Calculated properties

When CaPd2AuBi (P4/nmm) is calculated with r2SCAN meta-GGA, the heat of formation is -0.47 eV per atom.

We ran r2SCAN meta-GGA on ordered Cd0.2Zn0.8Te (R3m) and found that its heat of formation is -0.56 eV per atom.

We ran HSE06 hybrid DFT on Sr2Lu6O11 (Fdd2) and found that its heat of formation is -3.43 eV per atom.

We ran r2SCAN+D4 on HS2O4F3 (P-1) and found that its heat of formation is -1.39 eV per atom.

We ran r2SCAN meta-GGA on Hg3Au2S4 (Pban) and found that its heat of formation is -0.17 eV per atom.

We ran r2SCAN meta-GGA on ScAuSi (P-6m2) and found that its heat of formation is -0.81 eV per atom.

We ran r2SCAN meta-GGA on Ir2Zn2In (P-3m1) and found that its heat of formation is -0.06 eV per atom.

When Lu3CN (C2/m) is calculated with HSE06 hybrid DFT, the heat of formation is -0.96 eV per atom.

We ran DFT (PBE) on CsCl-type TmAu and found that its heat of formation is -0.90 eV per atom.

When LiCo2CrS4 (R-3m) is calculated with r2SCAN meta-GGA, the heat of formation is -0.86 eV per atom.

When YPtSn (F-43m) is calculated with DFT (PBE), the heat of formation is -1.03 eV per atom.

When Ba3Tm2O6 (R3) is calculated with r2SCAN meta-GGA, the heat of formation is -3.26 eV per atom.

When MgFeInS4 (Imma) is calculated with r2SCAN meta-GGA, the heat of formation is -0.90 eV per atom.

We ran r2SCAN meta-GGA on Cu2CoO4 (Fd-3m) and found that its heat of formation is -0.85 eV per atom.

When Ca2La7Cu2Sb9 (P-3) is calculated with DFT (PBE), the heat of formation is -1.08 eV per atom.

When K3SiTe3 (C2/m) is calculated with r2SCAN meta-GGA, the heat of formation is -0.99 eV per atom.

When TiNbTe4 (P3m1) is calculated with r2SCAN+rVV10, the heat of formation is -0.68 eV per atom.

We ran r2SCAN+rVV10 on LuRhO3 perovskite and found that its heat of formation is -2.47 eV per atom. Experiment gives it a formation enthalpy of -1180 kJ/mol (at 298 K, by a solid-electrolyte electrochemical cell).

We ran HSE06+D3 on Mg(ClO4)2·2H2O (P-1) and found that its heat of formation is -0.73 eV per atom. Experiment gives Mg(ClO4)2(H2O)2 (C2/m) a formation enthalpy of -1216.3 kJ/mol, or -0.74154 eV/atom.

When BaCu2O2F2 (I4_1) is calculated with r2SCAN meta-GGA, the heat of formation is -1.97 eV per atom.

When ordered InBr0.5Cl0.5 (Amm2) is calculated with HSEsol, the heat of formation is -0.76 eV per atom.

We ran r2SCAN meta-GGA on UTcC2 (Pnma) and found that its heat of formation is -0.27 eV per atom.

When LuB3O6 (Ibam) is calculated with DFT (PBE), the heat of formation is -2.70 eV per atom.

We ran HSE06 hybrid DFT on CaSnF6 (Fm-3m) and found that its heat of formation is -3.21 eV per atom.